DFT results

Task: estimate the DFT (PBEsol) result for Ag3NbS4 [P-43m].
Answer: Hill-averaged Poisson ratio 0.289, aggregate compressional wave velocity VP 3.378 km/s, polycrystalline shear wave velocity 1.839 km/s, θD^el 205.8 K and hole effective mass mh* harmonically averaged over directions 0.708 m_0

Q: What does DFT (PBEsol) give for L12 MnZn3 (spins alternating (110) planes) (remark: doubtful: it includes the strain energy of another functional's geometry)?
A: The ΔE vs. FM start is -4.46 meV per Mn atom.

Task: estimate the DFT-LDA result for MgMnTe2 [P-3m1] (remark: not the ground state).
Answer: total magnetic moment per atom 1.2 μB/atom

Task: estimate the PET-OMat-S (machine-learned potential) result for CrPt3Si4 [R3].
Answer: C44 54.63 GPa

As measured, YAl2Si2 (P-3m1) has a band gap of 0 eV (CaAl2Si2 type, a metal, no gap).
Task: estimate the SCAN result for YAl2Si2 [P-3m1].
Answer: calculated energy gap 0.0 eV

Task: estimate the DFT (PBEsol) result for Al2PAs [P3m1] (+3% biaxial strain in the (0001) plane).
Answer: E(ε) − E(0) 20.05 meV/atom and mean in-plane normal stress in the tension-positive convention 4.762 GPa

Task: estimate the PBEsol+U result for La2ScFeO6 [R-3] (at 10 GPa).
Answer: calculated energy gap 1.6 eV

Task: estimate the DFT-LDA result for Cu2NiSn [Cmcm] (-0.5% biaxial strain in the (001) plane).
Answer: D(E) averaged from about 0.2 eV below to about 0.2 eV above EF 0.414 states/eV per atom, E(ε) − E(0) 0.535 meV/atom and mean in-plane normal stress in the tension-positive convention -1.163 GPa

Measurements on unstrained LiInTe2 (chalcopyrite, I-42d) find a band gap of 1.46 eV.
Q: What does revPBE+D3(BJ) give for chalcopyrite LiInTe2 [I-42d] (+3% biaxial strain in the (001) plane)?
A: The calculated energy gap is 1.4 eV.

Q: What does SevenNet-l3i5 (machine-learned potential) give for Sr3Ti2SnO9 [P4/mmm] (+1.5% biaxial strain in the (001) plane)?
A: The cell volume per atom is 13 A^3/atom.

Experiment gives TiSb (P63/mmc) a volume of 22.91 Å³/atom (diffraction).
Task: estimate the PET-OMAD-S (machine-learned potential) result for TiSb [F-43m].
Answer: cell volume per atom 29 A^3/atom

Task: estimate the MACE-MPA-0 (machine-learned potential) result for CoNiAl2 [Imm2].
Answer: cell volume per atom 12 A^3/atom

Task: estimate the r²SCAN+D3(BJ) result for InNbS4 [I-4].
Answer: electron effective mass 0.57 m_0

Task: estimate the r2SCAN meta-GGA result for CsRbCu2Hf2N4 [I-42m].
Answer: calculated energy gap 0.5 eV

Q: What does DFT (PBE) give for ordered Si3.5Ge0.5C3 [Imm2] (-0.8% uniaxial strain along [001])?
A: The cell volume per atom is 12 A^3/atom.

Experimentally, Sb (Pm-3m) has a volume of 31.55 Å³/atom (diffraction).
Q: What does SevenNet-0 (machine-learned potential) give for simple cubic antimony?
A: The cell volume per atom is 30 A^3/atom.

Task: estimate the DFT (PBE) result for M-YTaO4 [C2/c].
Answer: energy relative to the P-4m2 phase -224.4 meV/atom

Task: estimate the r2SCAN meta-GGA result for SnSi5Ge6 [P3m1] (-3% biaxial strain in the (0001) plane).
Answer: cell volume per atom 21 A^3/atom

In experiments on YNbO4 (β-fergusonite, C2/c), the density is 5.57 g/cm³ (calculated from cell).
Q: What does DFT (PBEsol) give for yttrium niobate [Pmn21]?
A: The lattice parameter a is 3.558 Å, the lattice parameter b is 7.720 Å, the lattice parameter c is 5.449 Å, the mass density is 5.454 g/cm^3 and the mean nearest-neighbour distance is 1.986 Å.

Task: estimate the DFT (PBE) result for Ti3B2Si [P63/mmc].
Answer: D(E) averaged from about 0.4 eV below to about 0.4 eV above EF 0.583 states/eV per atom

Task: estimate the DFT (PBE) result for Al3PAs2 [Imm2] (+1% uniaxial strain along [100]).
Answer: cell volume per atom 23 A^3/atom

Q: What does DFT (PBE) give for CdZn2O3 [Cmc21]?
A: The mass density is 5.843 g/cm^3, the mean nearest-neighbour distance is 2.034 Å, the lattice parameter a is 3.380 Å, the lattice parameter b is 17.83 Å, the lattice parameter c is 5.493 Å and the average of the 4 shortest interatomic distances from the Cd site is 2.225 Å.

Q: What does LDA (VWN) give for ordered W0.5Mo0.5S2 [P-6m2] (+2.4% biaxial strain in the (0001) plane, other dimensions held)?
A: The hole effective mass mh* harmonically averaged over directions is 0.606 m_0.

Q: What does DFT (PBE) give for Lu3Sc5S [P-62m]?
A: The cell volume per atom is 24 A^3/atom.